Computed values

cubic BaF2 (Fm-3m) / HSE06@PBE / calculated electronic band gap: 8.89 eV [experiment: band gap = 11.0 eV (cubic fluorite)]
AlB2-type magnesium diboride, +1.6% uniaxial strain along [0001], other dimensions held / vdW-DF-cx / calculated electronic band gap: 0.00 eV [experiment: unstrained MgB2 (P6/mmm): band gap = 0 eV (a metal, no gap)]
GeSi7 (I-42m) / GLLB-SC / calculated electronic band gap: 0.87 eV
Ni2Sn2TiZr (P-4m2) / PBE0 / calculated electronic band gap: 1.37 eV